Calculated properties

Q: What does rVV10 give for Y4Te3 in R-3m?
A: The density of states within about 0.2 eV of the Fermi level is 0.697 states/eV per atom.

Task: estimate the r²SCAN+rVV10 result for AuNb3 in Pm-3n (-3% uniaxial strain along [111]) (remark: doubtful: the average over energy may be far from the value at the Fermi level itself, and can even change the other way).
Answer: density of states within about 0.2 eV of the Fermi level 1.354 states/eV per atom

Q: What does DFT (PBE) give for PtTi4Si3 in Pm (+3% uniaxial strain along [001], other dimensions held)?
A: The density of states within about 0.2 eV of the Fermi level is 0.832 states/eV per atom, the energy relative to the unstrained cell is 7.648 meV/atom and the uniaxial stress, positive in tension is 5.372 GPa.

Q: What does DFT (PBE) give for Pd3CoGeSi3 in Pm?
A: The density of states within about 0.2 eV of the Fermi level is 0.300 states/eV per atom.

Task: estimate the AM05 result for face-centered cubic nickel.
Answer: density of states within about 0.2 eV of the Fermi level 1.625 states/eV per atom, mean Fermi velocity 2.951 10⁵ m/s, spin polarisation near the Fermi level -79.33 % and largest spin moment on one atom 0.680 μB
When it is measured, the ordered moment is 0.6 μB (fcc, for Ni, 0 K, neutron diffraction).

Task: estimate the DFT (LDA) result for bcc Fe in Im-3m (+3% biaxial strain in the (001) plane).
Answer: density of states within about 0.2 eV of the Fermi level 1.081 states/eV per atom, mean Fermi velocity 4.000 10⁵ m/s, spin polarisation near the Fermi level 33.02 %, largest spin moment on one atom 1.970 μB, energy relative to the unstrained cell 18.97 meV/atom and mean in-plane stress, positive in tension 9.652 GPa
Measurements on unstrained Fe (Im-3m) find an ordered moment of 2.18 μB (for Fe, net of 3d and 4s parts, neutron diffraction).

Task: estimate the rev-vdW-DF2 result for ReW4 in R-3m.
Answer: density of states within about 0.2 eV of the Fermi level 0.668 states/eV per atom

Q: What does DFT (PBEsol) give for Ti4VC5 in R-3m?
A: The density of states within about 0.2 eV of the Fermi level is 0.262 states/eV per atom.

Task: estimate the WC result for NiCoFe in Imm2.
Answer: density of states within about 0.2 eV of the Fermi level 1.084 states/eV per atom, mean Fermi velocity 2.579 10⁵ m/s, spin polarisation near the Fermi level -70.64 % and largest spin moment on one atom 2.549 μB

Q: What does PBE+D3(BJ) give for SnVSe4 in P2/m?
A: The density of states within about 0.2 eV of the Fermi level is 0.558 states/eV per atom, the spin polarisation near the Fermi level is 48.06 % and the largest spin moment on one atom is 0.931 μB.

Task: estimate the PBE+D3(BJ) result for Au2Li in P-3m1.
Answer: density of states within about 0.2 eV of the Fermi level 0.248 states/eV per atom and mean Fermi velocity 11.97 10⁵ m/s

Task: estimate the DFT (PBE) result for NiAs-type molybdenum mononitride.
Answer: density of states within about 0.2 eV of the Fermi level 0.838 states/eV per atom, shear modulus (Hill average) 118.2 GPa, Young's modulus (Hill average) 317.6 GPa, elastic constant C11 544.0 GPa, elastic constant C12 242.3 GPa and elastic constant C13 226.1 GPa
Measurements on MoN (P63mc) find a shear modulus of 190 GPa (ultrasonic sound velocities).

Task: estimate the DFT (LDA) result for SnZrSe4 in C2/m (+2% uniaxial strain along [001], other dimensions held).
Answer: density of states within about 0.2 eV of the Fermi level 0.298 states/eV per atom, energy relative to the unstrained cell 2.757 meV/atom and uniaxial stress, positive in tension 1.719 GPa

Task: estimate the DFT (PBEsol) result for NbTaP2 in Pmm2 (-0.5% biaxial strain in the (010) plane).
Answer: density of states within about 0.2 eV of the Fermi level 0.108 states/eV per atom, energy relative to the unstrained cell 0.892 meV/atom and mean in-plane stress, positive in tension -1.670 GPa

Q: What does DFT (LDA) give for SnPtCdLi in F-43m?
A: The density of states within about 0.2 eV of the Fermi level is 0.253 states/eV per atom, the mean Fermi velocity is 10.15 10⁵ m/s, the shear modulus (Hill average) is 34.71 GPa, the Young's modulus (Hill average) is 94.38 GPa, the elastic constant C11 is 130.2 GPa and the elastic constant C12 is 102.6 GPa.

Q: What does DFT (PBEsol) give for TaGe in P63/mmc?
A: The density of states within about 0.2 eV of the Fermi level is 0.803 states/eV per atom and the mean Fermi velocity is 4.076 10⁵ m/s.